DFT results

PET-OMat-S (machine-learned potential) gives Gd₂B [R3̄m] an elastic stiffness coefficient c44 of 6.25 GPa, a Voigt-Reuss-Hill Poisson ratio ν_VRH of 0.350, a longitudinal sound velocity vl (polycrystalline) of 2.691 km/s, a vt (polycrystal) of 1.294 km/s and a ΘD (elastic) of 146.1 K.
HSE06+D3(BJ) gives SO₂ [P2₁2₁2₁] a lowest optical-branch frequency at the BZ center (negative for an imaginary mode) of 48.84 cm⁻¹.
GGA-PBEsol gives Cd3Hg2S2Te3 [Imm2] a ΔHf of -0.34 eV per atom.
PET-OMAD-S (machine-learned potential) gives 4H-Au (P63/mmc symmetry prior to optimization) a volume of 16.9 Å3/atom. As measured, Au (Fm-3m) has a volume of 16.96 Å³/atom (diffraction).
GGA-PBEsol gives Au3Ag4 [Immm] a D(E) averaged from about 0.2 eV below to about 0.2 eV above EF of 0.239 states/eV per atom, a shear modulus (VRH average) of 34.53 GPa, a Young's modulus E in the Hill approximation of 95.85 GPa, a Voigt-Reuss-Hill Poisson ratio ν_VRH of 0.388, a longitudinal sound velocity vl (polycrystalline) of 3.612 km/s and a vt (polycrystal) of 1.545 km/s.
GGA-PBEsol gives FeB₂ [Pnma] (at 20 GPa) (remark: without LO-TO splitting) a highest phonon wavenumber at q = 0 (without LO–TO splitting) of 1000 cm⁻¹.
r2SCAN+D3(BJ) predicts that Na₂ZrCl₆ [R3̄] has a ΔHf of -2.18 eV per atom. Experimentally, Na2ZrCl6 (P-3m1) has a formation enthalpy of -1835 kJ/mol (298 K).
MN15 gives cubic spinel Zn₂GeO₄ a calculated bandgap of 5.73 eV. As measured, Zn2GeO4 (R-3) has a band gap of 4.9 eV (300 K).